Formula & Symmetry & expt. & Functional & V/N [A^3/atom] \\
\hline
Ni14GaSn & P4/mmm & - & DFT-r2SCAN & 11 \\
Mn2Co & I4/mmm & - & DFT-r2SCAN & 13 \\
Ga4GeTe3 & Pm-3m & - & r²SCAN+rVV10 & 23 \\
Sc4PtGe3 & Pmm2 & - & DFT-r2SCAN & 19 \\
Nb2Ru5SiB2 & P4/mbm & - & DFT-r2SCAN & 12 \\
W5N6 & P63/mcm & - & r²SCAN+rVV10 & 10 \\
Sr2PdO3 & C2/c & Sr2PdO3 (Immm): volume = 15.05 Å³/atom (diffraction) & DFT-HSE06 & 15 \\
Sr2La2O5 & C2/c & - & DFT-r2SCAN & 17 \\
AlB2-type CrB2 & P6/mmm & volume = 7.82 Å³/atom (diffraction) & DFT-r2SCAN & 8 \\
Sr3Ni4As4 & Immm & - & DFT-r2SCAN & 19 \\
Sc4AlN3 & P63/mmc & - & DFT-r2SCAN & 14 \\
Ti6GaSb & Amm2 & - & DFT-r2SCAN & 17 \\
Cu3SiS4 & Pmn2_1 & - & DFT-r2SCAN & 17 \\
Hf9W4Se & P63/mmc & - & DFT-r2SCAN & 20 \\
BaAs8 & P-1 & - & DFT-r2SCAN & 27 \\
MoSi2-type Hf2Cu & - & volume = 18.64 Å³/atom (diffraction) & DFT-r2SCAN & 19 \\
Cu5V2O10 & P21/c & volume = 11.50 Å³/atom (diffraction) & r²SCANh & 12 \\
Cd2TeSe & R3m & - & r²SCAN+rVV10 & 31 \\
FeV(PO4)2F2 & P-1 & - & r²SCAN+U & 12 \\
SrPd2Zn2 & I4/mmm & - & DFT-r2SCAN & 20 \\
Na2BaGeTe4 & I-42m & - & DFT-HSE06 & 33 \\
Ba2SrMoO6 & P21/c & - & DFT-r2SCAN & 16 \\
MgZr2N3 & Pnma & - & DFT-r2SCAN & 12 \\
Ba2Zn3Al & P-6m2 & - & DFT-r2SCAN & 29 \\